First-principles data

Calculations on V3WGe8 (Immm, #71) with PET-OMat-S (machine-learned potential) (remark: without LO-TO splitting) yield a highest-frequency Γ mode without LO–TO splitting of 259 cm^-1.
Calculations on Na3NbO8 (I-42m) with MACE-MPA-0 (machine-learned potential) (remark: without LO-TO splitting) yield a highest-frequency Γ mode without LO–TO splitting of 854 cm^-1.
With PET-OMat-S (machine-learned potential), we obtain for Na2Pt4SeS5 (Cm, #8) (remark: without LO-TO splitting) a highest-frequency Γ mode without LO–TO splitting of 340 cm^-1.
Calculations on Sr2Al2Se5 (Ima2, #46) with PET-OMAD-S (machine-learned potential) (remark: without LO-TO splitting) yield a highest-frequency Γ mode without LO–TO splitting of 362 cm^-1.
Calculations on Ta2Ag (Fmmm, #69) with MACE-MPA-0 (machine-learned potential) (remark: without LO-TO splitting) yield a highest-frequency Γ mode without LO–TO splitting of 148 cm^-1.
With hybrid DFT (HSE06), we obtain for Au6PbBi (Pmm2, #25) (remark: without LO-TO splitting) a highest-frequency Γ mode without LO–TO splitting of 131 cm^-1.
With PBEsol+D3(BJ), we obtain for AgIn3P2Te2 (P-4m2, #115) (remark: without LO-TO splitting) a highest-frequency Γ mode without LO–TO splitting of 312 cm^-1.
Calculations on KBe2BO3Cl2 (R32, #155) with SevenNet-l3i5 (machine-learned potential) (remark: without LO-TO splitting) yield a highest-frequency Γ mode without LO–TO splitting of 1242 cm^-1.
Calculations on NaNCO (R3m, #160) with CHGNet 0.3.0 (machine-learned potential) (remark: without LO-TO splitting) yield a highest-frequency Γ mode without LO–TO splitting of 2184 cm^-1.
Calculations on SbB4N5 (I-4) with DFT (r2SCAN) (remark: without LO-TO splitting) yield a highest-frequency Γ mode without LO–TO splitting of 979 cm^-1.
With DFT (r2SCAN), we obtain for LaMnSiN (P4/nmm, #129) (remark: doubtful; without LO-TO splitting) a highest-frequency Γ mode without LO–TO splitting of 713 cm^-1.
With HSE06+D3(BJ), we obtain for C17H10FN3O2 (P-1, #2) (under an applied pressure of 4.5 GPa) (remark: doubtful: the cell isn't fully relaxed; without LO-TO splitting) a highest-frequency Γ mode without LO–TO splitting of 3333 cm^-1.
Calculations on YGa3 (Pm-3m) with DFT (r2SCAN) (remark: without LO-TO splitting) yield a highest-frequency Γ mode without LO–TO splitting of 212 cm^-1.
Calculations on Hf3TiO2 (C2/m, #12) with SevenNet-0 (machine-learned potential) (remark: without LO-TO splitting) yield a highest-frequency Γ mode without LO–TO splitting of 360 cm^-1.
Calculations on CsVCl6 (F-43m, #216) with SevenNet-0 (machine-learned potential) (remark: without LO-TO splitting) yield a highest-frequency Γ mode without LO–TO splitting of 329 cm^-1.
Calculations on Pb4SnSTe4 (I4mm, #107) with PET-OMat-S (machine-learned potential) (remark: without LO-TO splitting) yield a highest-frequency Γ mode without LO–TO splitting of 195 cm^-1.
With EAM (force field), we obtain for Ag2Ni (P-3m1, #164) (remark: without LO-TO splitting) a highest-frequency Γ mode without LO–TO splitting of 207 cm^-1.
With hybrid DFT (HSE06), we obtain for NiPtSi4 (P21212) (remark: without LO-TO splitting) a highest-frequency Γ mode without LO–TO splitting of 458 cm^-1.
With HSE12s, we obtain for Nb2VMo (P4/mmm, #123) (remark: without LO-TO splitting) a highest-frequency Γ mode without LO–TO splitting of 274 cm^-1.
With hybrid DFT (HSE06), we obtain for rock-salt indium(III) nitride (remark: without LO-TO splitting) a highest-frequency Γ mode without LO–TO splitting of 280 cm^-1. Measurements on InN (F-43m) find a highest zone-centre phonon of 457 cm⁻¹ (film, Raman scattering).
With MACE-MPA-0+D3(BJ) (machine-learned potential), we obtain for KTlHg2Sb2 (P-3m1) (remark: without LO-TO splitting) a highest-frequency Γ mode without LO–TO splitting of 142 cm^-1.
Calculations on Hf4N2AsS (P-6m2, #187) with MACE-MPA-0 (machine-learned potential) (remark: without LO-TO splitting) yield a highest-frequency Γ mode without LO–TO splitting of 353 cm^-1.
With HSE12s, we obtain for NiPt2Cu3 (Pmmm) (remark: doubtful; without LO-TO splitting) a highest-frequency Γ mode without LO–TO splitting of 220 cm^-1.
Calculations on anti-CdCl2-type caesium oxide (+3% biaxial strain parallel to (0001), zero out-of-plane strain) with PET-OMat-S (machine-learned potential) (remark: without LO-TO splitting) yield a highest-frequency Γ mode without LO–TO splitting of 243 cm^-1.
With optB86b-vdW, we obtain for Hf3In (P6_3/mmc, #194) (remark: without LO-TO splitting) a highest-frequency Γ mode without LO–TO splitting of 161 cm^-1.
Calculations on CoAg2Cu (P4/mmm, #123) with EAM (force field) (remark: without LO-TO splitting) yield a highest-frequency Γ mode without LO–TO splitting of 225 cm^-1.
With r²SCAN+D3(BJ), we obtain for C2H8IN (C2/m, #12) (under an applied pressure of 3 GPa) (remark: without LO-TO splitting) a highest-frequency Γ mode without LO–TO splitting of 3173 cm^-1.
With DFT (PBEsol), we obtain for LiIBr2 (P6_3/mmc, #194) (remark: without LO-TO splitting) a highest-frequency Γ mode without LO–TO splitting of 262 cm^-1.
With PET-MAD-S 1.6 (machine-learned potential), we obtain for In3Ga2Sb5 (C2/m) (remark: without LO-TO splitting) a highest-frequency Γ mode without LO–TO splitting of 129 cm^-1.
Calculations on LiLa2AuO2Te2 (P-4m2) with MACE-MPA-0+D3(BJ) (machine-learned potential) (remark: without LO-TO splitting) yield a highest-frequency Γ mode without LO–TO splitting of 425 cm^-1.
Calculations on HfZr (P-6m2, #187) ((0001) in-plane biaxial strain of +2%) with DFT (LDA) (remark: without LO-TO splitting) yield a highest-frequency Γ mode without LO–TO splitting of 147 cm^-1.
With PET-OMat-S (machine-learned potential), we obtain for Pb3Hg2Se2Te3 (R3m) (remark: without LO-TO splitting) a highest-frequency Γ mode without LO–TO splitting of 126 cm^-1.